## ideal β-cristobalite germanium dioxide
GW (G0W0@r²SCAN) results
calculated bandgap energy: 6.7 eV
lab value: GeO2 (rutile, P42/mnm): band gap 4.6 eV (single crystal, spectroscopic ellipsometry)

## Hf2Ti4C3N (#5)
PET-OMat-S (machine-learned potential) results
E_form: -1.0 eV/atom

## Zn2PN3 (#36), [100] axis strained uniaxially by +1%
DFT-PBEsol results
wavenumber of the lowest-lying optical phonon at the Brillouin zone centre (negative if imaginary): 127.4 1/cm
mean electronic dielectric constant ε∞: 5.467
orientationally averaged refractive index in the long-wavelength limit: 2.338

## La3AuAl3Si2 (P-62m)
DFT-HSE06 results
E_form: -0.7 eV/atom